1. TaNbC2 in R-3m, No. 166, +3% biaxial strain in the (0001) plane, other dimensions held: PBE computed energy band gap 0.00 eV
2. Ag3Sn in Pm-3m: PBE volume per atom 19.4 Å³ per atom [observed: Ag3Sn (Pmmn): volume = 18.49 Å³/atom (diffraction)]
3. Pb3C2Ge in Cm, No. 8: MACE-MPA-0 (machine-learned potential) VRH shear modulus G 16.14 GPa, E_VRH 44.15 GPa, Poisson's ratio (Voigt–Reuss–Hill average) 0.368, speed of sound (longitudinal, polycrystalline) 2.970 km s⁻¹, polycrystalline transverse sound velocity 1.357 km s⁻¹, θ_D from elastic constants 160.8 K
4. perite PbBiO2Cl: PBEsol volume per atom 19.1 Å³ per atom [observed: volume = 19.49 Å³/atom (diffraction)]
5. B2 AgLa, +2% biaxial strain in the (001) plane: PBE density of electronic states g(E) within roughly 0.2 eV on either side of the Fermi level 1.096 states/eV per atom, Fermi-surface average of v_F 4.448 10⁵ m/s, strain energy 1.934 meV atom⁻¹, average in-plane stress (tensile positive) 0.601 GPa
6. CdZnTe2 in P3m1, No. 156: MACE-MPA-0 (machine-learned potential) volume per atom 33.2 Å³ per atom
7. ScBi2FeO6 in R3, No. 146, +2% biaxial strain in the (0001) plane, other dimensions held: PBEsol+U net magnetic moment μ 0.50 μB/atom
8. Ti3NbB4 in Pm, No. 6: r2SCAN (remark: doubtful: it includes the strain energy of another functional's geometry) formation energy per atom -0.87 eV/atom